Computed values

formula & space group & system & theory & remark & result & measured \\
\hline
Sr$_2$Zn$_3$Ga$_4$Pb & #115 & - & r2SCAN & - & density 6.513 g/cc; average nearest-neighbor distance 2.750 Å; cell length a 4.438 Å; unit-cell parameter c 11.10 Å; avg. NN distance at the Pb site (4 neighbors) 2.787 Å & - \\
InGaS$_3$ & #36 & +1% uniaxial strain along [001] & HSE06+D3(BJ) & - & calculated direct gap E$_g$,dir 2.868 eV & unstrained InGaS3 (P61): band gap = 2.73 eV (imaging spectroscopic ellipsometry) \\
Sn$_3$Si$_5$C$_6$Ge$_2$ & #156 & +1.6% biaxial strain in the (0001) plane, other dimensions held & PBEsol & - & calculated band gap 0.0 eV & - \\
Ca2LuNi7P3 & I-4m2 & - & PBEsol & - & E$_{form}$ -0.7 eV/atom & - \\
Ge6SnSi3C6 & Pm & - & PBEsol & - & volume 14 A^3/atom & - \\
C$_{10}$H$_8$Br$_2$F$_2$N$_2$Pd & #2 & at 1 GPa & rVV10 & doubtful & reciprocal of the direction-averaged inverse hole effective mass 2.455 m0 & - \\
Au$_2$GeSe$_3$ & #36 & +1.5% biaxial strain in the (100) plane & LDA & - & calculated direct gap E$_g$,dir 1.177 eV & - \\
Lu$_4$Co$_2$NiZn & #166 & - & HSE06 & - & calculated band gap 0.0 eV & - \\
Co$_2$Ag$_3$ & #166 & - & r2SCAN & - & net magnetization 0.8 μB per atom & - \\
CuTePSe & R3m & - & r2SCAN+D3(BJ) & doubtful: it includes the strain energy of another functional's geometry & E$_{form}$ 0.1 eV/atom & - \\
Mg$_2$ZrAu & #139 & - & HSE06 & doubtful: it includes the strain energy of another functional's geometry & E$_{form}$ -0.3 eV/atom & - \\
WMo$_3$S$_2$Te$_6$ & #44 & +1% biaxial strain in the (010) plane & r2SCAN+rVV10 & - & reciprocal of the direction-averaged inverse hole effective mass 1.222 m0; energy difference ΔE with respect to the unstrained lattice 2.472 meV per atom; average in-plane normal stress (+ tensile, − compressive) 1.715 GPa & - \\
Na$_2$ScInCl$_6$ & #146 & R3 order with 38% unlike pairs & SevenNet-0 (machine-learned potential) & - & E$_{form}$ -1.8 eV/atom & - \\
YNi2B2 & Fddd & +2% uniaxial strain along [001] & PBEsol & - & calculated band gap 0.0 eV & - \\
Ti$_2$CSn & #194 & on the lattice of Ti2CGe & r2SCAN+SOC & - & density of states N(E) averaged over approximately E$_F$ ± 0.2 eV 0.374 states/eV per atom & - \\
Nb$_3$VO$_6$ & #182 & - & r2SCAN & - & net magnetization 0.2 μB per atom & - \\
Mg$_2$Hg$_2$Zn$_3$CuS$_8$ & #6 & - & optPBE-vdW & doubtful: it includes the strain energy of another functional's geometry & E$_{form}$ -0.8 eV/atom & - \\
Ga$_3$BP$_4$ & #121 & Fmm2 order & r2SCAN & - & calculated band gap 1.5 eV & - \\
NiAgAu$_2$In$_2$ & #156 & - & rMS-RPBEl & - & volume 18 A^3/atom & - \\
Cu3AsS3Se & Cm & -2.25% biaxial strain in the (010) plane & r2SCAN & - & distance from S to its farthest first-shell neighbor 2.297 Å; strain along the (010) plane normal 2.026 % & - \\
Sr$_3$Cu$_2$Zn$_2$As$_4$ & #164 & -1.2% biaxial strain in the (0001) plane & HSE06 & - & calculated direct gap E$_g$,dir 0.693 eV & - \\
4H-ZnS & P63mc & - & PBEsol & - & volume 19 A^3/atom & volume = 19.81 Å³/atom (4-layer polytype, diffraction) \\
MoMnCrO$_6$ & #149 & - & PBEsol+DMFT & not the ground state & max. long-lived d moment (PM state) 3.111 Bohr magnetons; maximum equal-time d-shell moment 3.289 Bohr magnetons & - \\
CoNi7Si2Ge2 & Pm & - & r2SCAN & - & density of states N(E) averaged over approximately E$_F$ ± 0.4 eV 0.437 states/eV per atom & - \\
Ce$_2$Co$_2$SnGeH$_2$ & #99 & - & AM05 & - & density of states N(E) averaged over approximately E$_F$ ± 0.2 eV 1.762 states/eV per atom & - \\
C$_{22}$H$_{12}$Se$_4$ & #2 & - & r2SCAN+D3(BJ) & doubtful & reciprocal of the direction-averaged inverse hole effective mass 2.341 m0 & - \\
Ti2Ta3V3 & Immm & - & SG4 & - & calculated band gap 0.0 eV & - \\
HgCN2 & P21/c & -1.5% biaxial strain in the (001) plane & rev-vdW-DF2 & - & volume 15 A^3/atom & unstrained HgCN2 (P21/c): volume = 15.25 Å³/atom (diffraction) \\
CO$_2$-III & #64 & - & r2SCAN+D3(BJ) & doubtful: two programs disagree under rVV10 & volume 14 A^3/atom & CO2 (Pa-3): volume = 14.82 Å³/atom (150 K, diffraction) \\
AgCuZn4 & C2/m & - & r2SCAN+SOC & - & volume 14 A^3/atom & - \\
CaSiSeO6 & P312 & - & TASK & doubtful & reciprocal of the direction-averaged inverse hole effective mass 3.429 m0 & - \\
Pt$_3$AgAu & #1 & - & LDA & - & density of states N(E) averaged over approximately E$_F$ ± 0.4 eV 0.906 states/eV per atom & - \\